How well do first-principles methods describe Ag2TeS3 (Cc)?

Volume. Calculations give 22.27 Å³/atom with rev-vdW-DF2, 24.69 Å³/atom with PBE, 23.66 Å³/atom with r2SCAN, 23.87 Å³/atom with PET-MAD-S 1.6 (machine-learned potential), 22.73 Å³/atom with HSEsol, 21.85 Å³/atom with PBEsol, 22.15 Å³/atom with PET-OMAD-S (machine-learned potential), 22.57 Å³/atom with r2SCAN+rVV10, 24.3 Å³/atom with HSE06, 24.56 Å³/atom with SevenNet-0 (machine-learned potential) and 23.74 Å³/atom with r2SCANh. In the lab it is 22.90 Å³/atom (diffraction).